DFT results

Al8 As1 Bi4 P3 (space group R3m); PBE; formation energy: -0.15 eV/atom
Ga1 In3 O6 (space group R3), neutral vacant In site (site 2 of 3), simulation box of 40 atoms; WC; net spin moment of the cell: 3 μB; largest spin moment on one atom: 0.504 μB
In1 P1, (110) slab, about 8 Å thick, with arsenic in place of the outermost phosphorus; BLYP; ionization energy: 4.62 eV
Al3 Zn2(001) surface (space group Immm), slab thickness = 21.2 Å; PBEsol; work function: 4.17 eV
Hf1 N2 Ti1 (space group P4/mmm), neutral Hf on the Ti site, simulation box of 32 atoms; PBEsol; mean outward shift of the defect site's first shell of neighbours: 0.022 Å; largest shift of a host atom: 0.055 Å
Al1 C1 N3 Nb2 Ta1 (space group Pmm2); MACE-MPA-0 (machine-learned potential); formation energy: -0.77 eV/atom
Ge1 O4 Si1(001) surface (space group P2_1/c), slab thickness = 7.1 Å; PET-OMAD-S (machine-learned potential); surface energy: 1.77 J/m2
rock-salt ScN (space group Fm-3m); PBE; volume: 11.5 Å³/atom; vs expt.: volume 10.94 Å³/atom (diffraction)
Hf1 S4 Sn1 (space group C2/m), 2D form, number of layers: 2; PBEsol; ionization energy: 6.52 eV
Cu1 Ir1 Ni1 Ru1(110) surface (space group Pmm2), slab thickness = 4.4 Å; LDA; density of states within about 0.2 eV of the Fermi level: 1.394 states/eV per atom
Bi1 Sb1 Se1 Te2 (space group C2/m), 2D form, thickness 1 layer; PBE+D4; ionization energy: 5.15 eV
Cu3Au-type ZrIr3(111) surface, slab thickness = 4.6 Å; LDA; work function: 4.46 eV
Fe1 Ir3(111) surface (space group Pm-3m), slab thickness = 6.5 Å; PBE (remark: doubtful); density of states within about 0.2 eV of the Fermi level: 1.543 states/eV per atom
Al1 Ga6 In1 O12 (space group P1); PBEsol; mean electron effective mass: 0.24 m_e
Ag2 F5 Na3(010) surface (space group Immm), slab thickness = 9.7 Å; PBE; mean distance to the nearest neighbour: 2.384 Å; distance between the film's outermost nuclei: 7.490 Å; shortest distance between two atoms: 2.326 Å
Hg2 S1 Te1(11-20) surface (space group P3m1), slab thickness = 6.6 Å; PBE (remark: doubtful: it includes the strain energy of another functional's geometry); surface energy: 0.11 J/m2
C3 Nb2 Ta2 (space group R3m); PBE; lattice constant a: 3.133 Å; lattice constant c: 30.75 Å
Ba2 O6 Ti1 Zr1 (space group P4mm), Cl replacing O (next to 2 Zr), 1 out of 24; PBE; lattice constant a: 5.787 Å; lattice constant c: 4.470 Å; mean distance from the doped site to its 2 nearest neighbours: 2.488 Å; change in volume per atom: 4.783 %
C1 N2 Nb3(010) surface (space group Amm2), slab thickness = 13.7 Å; r²SCAN; work function: 4.26 eV
Bi1 Fe1 Mn1 O6 Sb1 (space group R3); r²SCAN; net magnetic moment: 0.76 μB/atom
In2Ga2As3N (space group Fmm2); PBE; volume: 23.2 Å³/atom
tetragonal BaO2, Lu replacing Ba, 1 out of 8; PBE; lattice constant a: 3.826 Å; lattice constant c: 6.881 Å; mean distance from the doped site to its 10 nearest neighbours: 2.581 Å; change in volume per atom: -0.997 %
Hf2 S2 Se1 Te1 (space group P3m1), neutral Te self-interstitial, 24-atom supercell, referenced to the pure elements; rVV10; formation energy: 2.87 eV
Hf1 O8 Si1 Ti2 (space group Pm); PBEsol; mean electronic relative permittivity: 5.961; long-wavelength refractive index (mean over directions): 2.442
Cu2MnSn (space group Ama2); MACE-MPA-0 (machine-learned potential) (remark: not the ground state); volume: 14.9 Å³/atom; vs expt.: Cu2MnSn (Fm-3m): volume 14.72 Å³/atom (diffraction)
Heusler LaCu2In(110) surface, slab thickness = 7.2 Å; r²SCAN; surface energy: 1.02 J/m2
S3 Se1 Zn4(11-20) surface (space group P3m1), slab thickness = 3.8 Å; PBEsol; surface energy: 0.37 J/m2
InGa2Bi3 (space group P3m1); PBEsol; bulk modulus: 40 GPa
NiAs-type MgTe (space group P63/mmc), (10-10) surface, 14.7 Å film; PET-OMat-S (machine-learned potential); surface energy: 0.39 J/m2
Si2CGe (space group P63mc); PBEsol; density of states within about 0.2 eV of the Fermi level: 0.218 states/eV per atom
Ge7 Si2 Sn1 (space group R3m); PET-OMat-S (machine-learned potential); shear modulus (Hill average): 40.53 GPa; Young's modulus (Hill average): 98.54 GPa; elastic constant C11: 115.0 GPa; elastic constant C12: 29.81 GPa; elastic constant C13: 25.44 GPa; elastic constant C33: 128.3 GPa
Cd2 Hg1 Mg1 Te4 (space group I-4); r²SCAN (remark: doubtful: it includes the strain energy of another functional's geometry); energy of mixing from MgCdTe2 and HgCdTe2 in the I-42d structure: 3.438 meV/atom